First-principles data

At the HLE17 level, tetragonal Sr2TeF2 (I4/mmm) shows a harmonic mean of the directional hole effective masses of 0.750 m₀.
According to HSE06+D3(BJ), rhombohedral Al2NP (R3m) (-1.2% (0001) biaxial strain) has a calculated lowest direct bandgap of 0.205 eV, a strain-induced change in total energy of 3.716 meV atom⁻¹ and a mean in-plane stress σ∥ (positive = tensile) of -3.284 GPa.
At the r2SCAN level, cubic Cs2SrRuO6 (Fm-3m) (remark: doubtful) shows a formation enthalpy of -1.6 eV/atom.
At the PBEsol level, orthorhombic Al3As2Bi (Imm2) shows a formation enthalpy of -0.2 eV/atom.
At the r2SCAN level, trigonal SrYAu2Cu2 (P-3m1) shows a ρ0λ along c of 19.16 10⁻¹⁶ Ω m².
At the r2SCAN level, L10 NiPt (P4/mmm) shows a magnetization M of 0.6 μB per atom. In the lab, Ni0.5Pt0.5 (alloy, Fm-3m) shows a saturation moment per atom of 0.22 μB (average moment per atom).
According to MACE-MPA-0 (machine-learned potential), tetragonal ZnPtNi2N (P4/mmm) has a bulk modulus B0 of 167 GPa.
At the PBEsol level, Pt2CuGa (P4/mmm) (on the lattice of Pt2CuAl) shows a ρλ perpendicular to the c-axis of 24.32 10⁻¹⁶ Ω m² and a ρ0λ along c of 16.96 10⁻¹⁶ Ω m².
At the MACE-MPA-0 (machine-learned potential) level, tetragonal Cs2NaAsBr2Cl4 (I4/mmm) shows an atomic volume of 32 A^3/atom.
According to optB86b-vdW, trigonal ordered GaP0.5As0.5 (P3m1) has a calculated lowest direct bandgap of 0.751 eV. Experiment gives GaP0.5As0.5 (alloy, F-43m) a smallest direct gap of 2.04 eV (polycrystal, 1e+17 carriers per cm³, 300 K, electroreflectance).
According to MGGAC, orthorhombic BaCuO2 (Cmcm) has a density of states within about 0.2 eV of the Fermi energy of 0.169 states/eV per atom.
According to HSE06, cubic VRu3B (Pm-3m) (remark: doubtful: it includes the strain energy of another functional's geometry) has a formation enthalpy of -0.1 eV/atom.
At the HSE06 level, cubic Ba2ZnWO6 (Fm-3m) (+1.2% (110) biaxial strain) (remark: without LO-TO splitting) shows a top zone-centre optical mode of 826 cm^-1. Experiment gives unstrained Ba2ZnWO6 (Fm-3m) a highest zone-centre phonon of 822 cm⁻¹ (powder, Raman).
According to WC, trigonal PbGe3C2 (P3m1) (pressurized to 5 GPa) (remark: doubtful) has a density of states within about 0.2 eV of the Fermi energy of 0.179 states/eV per atom.
At the PBEsol level, orthorhombic Ba2Mn2FeCoP4 (C222) (pressurized to 6 GPa) shows a minimum optical phonon frequency ω_min at the Γ point (imaginary modes negative) of 108.7 cm^-1.
According to r2SCAN, Rb2ScInI2Br4 (P-1) has a static dielectric constant κ of 13.
At the PBEsol level, α-SnS (uniaxially strained by -2% along [001]) (remark: doubtful: it relaxed to a cell whose proportions differ from the given one's by over 8%) shows a calculated energy gap of 0.4 eV. In experiments on unstrained SnS (orthorhombic, Pnma), the band gap is 1.08 eV (single crystal, 300 K, indirect, optical absorption).
At the PBEsol level, tetragonal Ba3Sc2Cu2O5Te2 (I4/mmm) (remark: without LO-TO splitting) shows a top zone-centre optical mode of 720 cm^-1.
At the r2SCAN level, monoclinic ordered Ga0.5Sc0.5N (C2/m) shows a minimum optical phonon frequency ω_min at the Γ point (imaginary modes negative) of -32.96 cm^-1.
At the LDA level, trigonal Pb2Sn2CdTe5 (P3m1) shows a calculated energy gap of 0.7 eV.
According to PBEsol, Ga2AlIn4P7 (Imm2) has an atomic volume of 23 A^3/atom.
At the HSEsol level, rhombohedral Zr2Ir3Cd2 (R-3m) shows an atomic volume of 18 A^3/atom.
At the LDA level, TaAu2 (I4/mmm) shows an atomic volume of 17 A^3/atom.
According to r2SCAN+D3(BJ)-ATM, rhombohedral LaBiGa2O6 (R3) has a formation enthalpy of -2.3 eV/atom.